First-principles data

Crystal  Space group  System  Theory  Remark  Result  experiment
Cu₂MgSiSSe₃  P1  P1 ordered phase, 50% dissimilar pairs  GGA-PBEsol  -  hole conductivity effective mass (directional harmonic mean) 0.362 m_0; G_VRH 25.06 GPa; E_VRH 67.20 GPa; highest Γ-point phonon frequency of the simulation cell 468.0 cm^-1; energy relative to the Cm ordering with 67% unlike pairs 16.77 meV/atom; polycrystalline Poisson's ratio ν (Hill average) 0.341  -
wurtzite InSb  -  ε_[0001] = -1.2%, uniaxial  r²SCAN  -  strain-induced change in total energy 1.287 meV/atom; uniaxial stress σ (positive in tension) -0.978 GPa  -
SnHf₄S₉Se  P3m1  external pressure of 8 GPa  rev-vdW-DF2  -  volume per atom 19.5 Å^3/atom  -
wadsleyite (Mg₂SiO₄)  Imma  external pressure of 20 GPa  EV93  -  median of the optical transition energies 13.95 eV  -
Pd₂Ge  P4/nmm  -  SG4  -  volume per atom 15.1 Å^3/atom  -
La4GeSi3  Pmm2  -1.5% biaxial strain in the (001) plane  r²SCAN  -  near-Fermi-level density of states (DOS, window half-width ≈ 0.2 eV) 0.844 states/eV per atom; strain-induced change in total energy 5.155 meV/atom; avg. in-plane stress (+ = tension) -2.189 GPa  -
K2NiF4-type Ca₂GeO₄  I4/mmm  (001) plane strained biaxially by +1.5%, remaining dimensions unchanged  rigid-ion Morse (force field)  -  strain-induced change in total energy 5.575 meV/atom; avg. in-plane stress (+ = tension) 4.848 GPa  -
AlFeOsTi  F4̄3m  +3.6% (001) biaxial strain  MACE-MPA-0 (machine-learned potential)  -  volume per atom 14.2 Å^3/atom  -
MgZr₂N  Cmcm  -  r²SCAN  -  Debye temperature (elastic) 471.0 K  -
Al₃In₄NP₆  R3m  in the unit cell of In₄Al₃NAs₆  r²SCAN  -  mean nearest-neighbor separation 2.433 Å; mean distance between the phosphorus site and the 4 closest atoms 2.523 Å  -
Ga₂Fe₅Si  I4/mmm  +1.5% (001) biaxial strain  r2SCAN-L  -  calculated VBM–CBM gap 0.00 eV  -
C₁₀H₈Br₂Cl₂Bi₂Pt  P1̄  -  HSE06+D3(BJ)  -  calculated VBM–CBM gap 0.48 eV  -
Ta4CrFe3  I4/mmm  I4/mmm order with 42% unlike pairs  MS1  doubtful: it includes the strain energy of another functional's geometry  relative energy E_rel (reference: P4/mmm ordering) -7.626 meV/atom  -
cyclohexasulfur (S)  -  +0.75% (0001) biaxial strain  HSE06+D3  doubtful  effective mass of electrons 1.29 m_0  -
PbCdO₂  Pmm2  external pressure of 8 GPa  r2SCAN+rVV10  -  effective mass of electrons 0.40 m_0  -
Mo₂TiS₂Se₄  P3m1  -  vdW-DF3-opt1  -  near-Fermi-level density of states (DOS, window half-width ≈ 0.2 eV) 0.274 states/eV per atom  -
Ir2AlInO8  P-1  -  r²SCAN  -  formation energy -1.52 eV/atom  -
ordered Hf₀.₂₅Zr₀.₇₅Si₀.₅Ge₀.₅  Pm  -  rev-vdW-DF2  -  formation energy -0.84 eV/atom  -
ordered Al₀.₅Ga₀.₅Te  P4/nmm  -0.5% (001) biaxial strain  rev-vdW-DF2  doubtful: the k-mesh, or the interpolation on it, may be too coarse  near-Fermi-level density of states (DOS, window half-width ≈ 0.2 eV) 0.435 states/eV per atom  -
Ir₃Ca₂As₄  P4mm  -  MS2  doubtful  near-Fermi-level density of states (DOS, window half-width ≈ 0.2 eV) 0.388 states/eV per atom  -
Pd₃Au₄Mn₂  C2/m  in the unit cell of Mn₂Au₄Cu₃  GGA-PBEsol  -  near-Fermi-level density of states (DOS, window half-width ≈ 0.2 eV) 0.435 states/eV per atom; electron spin polarization in an energy window around E_F -37.69 %; largest local magnetic moment (spin contribution) 3.836 μ_B  -
Fe₃Ta₂Hf  P4/mmm  in the unit cell of NbTa₂Fe₃  r²SCAN  -  near-Fermi-level density of states (DOS, window half-width ≈ 0.2 eV) 0.581 states/eV per atom; electron spin polarization in an energy window around E_F 60.00 %; G_VRH 90.45 GPa; E_VRH 236.8 GPa; elastic modulus C11 353.8 GPa; elastic modulus C12 135.8 GPa  -
Ga₃Ir₄FeLa₂  P4̄m2  -  GGA-PBEsol  not the ground state  formation energy -0.56 eV/atom  -
Pt₉FeW₂  P4/mmm  -  r2SCAN+rVV10  -  near-Fermi-level density of states (DOS, window half-width ≈ 0.4 eV) 0.806 states/eV per atom; electron spin polarization in an energy window around E_F -50.23 %; largest local magnetic moment (spin contribution) 3.492 μ_B  -
SbAlPAs  R3m  -  RPA@r2SCAN  -  formation energy 0.07 eV/atom  -
V₅W₄Nb  P4/mmm  -  HSE  -  formation energy -0.06 eV/atom  -
Mo₇Mn  P4/mmm  +1.6% (100) biaxial strain  GGA-PBEsol  -  near-Fermi-level density of states (DOS, window half-width ≈ 0.2 eV) 0.853 states/eV per atom; electron spin polarization in an energy window around E_F 33.76 %; largest local magnetic moment (spin contribution) 1.947 μ_B; strain-induced change in total energy 8.823 meV/atom; avg. in-plane stress (+ = tension) 6.139 GPa  -
Ag₂SrTe₂  C2/c  -  HSE  -  unit cell dimension a 5.089 Å; b lattice parameter 17.87 Å; c 6.995 Å; crystal density 5.844 g/cc; mean nearest-neighbor separation 2.866 Å; lattice angle β of the conventional cell 93.58 °  -
BiSn₂LaO₆  R3̄  ε_[112̄0] = +0.5%, uniaxial  GGA-PBEsol  -  effective mass of electrons 0.98 m_0  -
C₁₈H₁₀Cl₂O₂S₂  P1̄  external pressure of 4 GPa  r2SCAN+D4  -  calculated VBM–CBM gap 1.25 eV  C18H10Cl2O2S2 (P-1) at ambient pressure: optical gap = 2.08 eV (295 K, optical spectroscopy)
Ga₅N₄P  I4̄m2  +1% (001) biaxial strain  GGA-PBEsol  -  volume per atom 12.9 Å^3/atom  -
87R-SiC  R3m  -  LDA  -  calculated VBM–CBM gap 1.95 eV  SiC (phase not stated): band gap = 2.86 eV (298 K, one of two polymorphs)